DFT results

HSE06 predicts that Mg6PdO8 [Fm-3m, No. 225] has an energy of formation of -2.3 eV/atom. r2SCAN gives Cs2Au3Zn3 [R-3m, No. 166] a net moment of 0.0 μB/atom. r2SCAN predicts that the (100) face of MgRhIn [Fdd2, No. 43] has a work function of 4.3 eV. r²SCAN+rVV10 gives MoI3 [Pmmn, No. 59] a computed Kane energy of the transition across the least direct gap of 0.16 eV. r2SCAN predicts that Pt3Ge2 [Pnma, No. 62] has a volume of 16 Å³/atom. In experiments on it, the volume is 15.83 Å³/atom (diffraction). HSE06, intrinsic part, bands filled at 300 K gives YPdCu2AuPb [Cm, No. 8] a spin Hall conductivity in HSE06 of 33 ħ/e S/cm and a spin Hall conductivity in HSE06 with the spin along its own flow of 35 ħ/e S/cm. r²SCAN+rVV10 predicts that AgZnPSe4 [I-4, No. 82] has an energy of formation of -0.3 eV/atom. r2SCAN gives AgGa2Si2As5 [P2_1, No. 4] a lattice thermal conductivity in its best direction at 300 K by the Boltzmann equation in r2SCAN of 9.80 W/(m K) and a share of the lattice thermal conductivity in r2SCAN at 300 K that is left in grains of 50 nm of 24 %.